Computed values

r2SCAN predicts that lithium scandate (LiScO₂) in P4₁2₁2 has a directionally averaged hole effective mass (harmonic mean) of 4.850 mₑ, an isotropic shear modulus μ (Hill approximation) of 20.94 GPa, an aggregate Young's modulus Y (VRH) of 57.19 GPa, an elastic stiffness c11 of 76.71 GPa and an elastic stiffness c12 of 68.86 GPa.
RPBE gives cubic perovskite strontium stannate (remark: doubtful: the gap is so narrow that the bands may be inverted) a directionally averaged hole effective mass (harmonic mean) of 1.099 mₑ.
PBE predicts that ordered Zr₀.₅Ti₀.₅O₂ in P2₁2₁2 has an atomic volume of 11.6 Å3/atom.
GFN1-xTB (tight binding) predicts that wurtzite gallium phosphide in P6₃mc (biaxially strained by -0.75% in the (0001) plane) has an atomic volume of 22.3 Å3/atom. In the lab, unstrained GaP (F-43m) shows a volume of 20.24 Å³/atom (diffraction).
r2SCAN gives B1 cesium fluoride (biaxially strained by +1% in the (001) plane) an E(ε) − E(0) of 0.576 meV per atom and a ⟨σ∥⟩ (tension positive) of 0.544 GPa.
CHGNet 0.3.0 (machine-learned potential) predicts that SnGeO4 in Cmmm (+1.5% uniaxial strain along [100], other dimensions held) (remark: without LO-TO splitting) has a maximum zone-center phonon frequency (no LO-TO splitting) of 689 1/cm.
PBEsol gives LuCuPI in P3m1 an atomic volume of 25.0 Å3/atom.
PBE predicts that Nb₃Si in Pm3̄n (in the Mo₃Si lattice) has a mean nearest-neighbour distance of 2.526 Å and an average distance from the Nb site to its 14 nearest neighbors of 2.851 Å.
optB88-vdW gives HfTiN in Cmmm (-1% [100] uniaxial strain) an electronic DOS in a window of about ±0.2 eV centered on the Fermi energy of 0.459 states/eV per atom, an E(ε) − E(0) of 1.414 meV per atom and a longitudinal stress in uniaxial tension (+) or compression (−) of -3.261 GPa.
PBE+D3(BJ) predicts that GaAlSeS in P3m1 has an electron effective mass m* of 0.54 mₑ.
r2SCAN gives a sheet of C a vacuum work function of 4.26 eV.
rVV10 gives ZrHf2SSe5 in P3m1 (+1% uniaxial strain along [0001]) an E(ε) − E(0) of 0.314 meV per atom and a longitudinal stress in uniaxial tension (+) or compression (−) of 0.382 GPa.
PBEsol predicts that ScTaSbP in P-6m2 (-2.4% uniaxial strain along [1-100]) has an a of 3.604 Å, a unit cell dimension c of 13.36 Å, a mass per unit volume of 8.238 g/cm3, a mean nearest-neighbour distance of 2.580 Å, a minimum first-shell distance around Ta of 2.459 Å and a distance from Ta to its farthest first-shell neighbor of 2.474 Å.
PBE+U predicts that AgCoGaF6 in P321 has an enthalpy of formation of -2.32 eV/atom.
MACE-MPA-0 (machine-learned potential) predicts that ScYN₂ in P3m1 (remark: doubtful) has an elastic stiffness c44 of 104.9 GPa, a Poisson's ratio (Hill) of 0.323, a longitudinal acoustic velocity (polycrystalline average) of 6.887 km/s, a transverse sound velocity vt of the polycrystalline aggregate of 3.525 km/s and a Debye temperature (elastic) of 472.2 K.
r2SCAN predicts that Pd₃Nb₂S₈ in Pbam has a directionally averaged hole effective mass (harmonic mean) of 0.783 mₑ.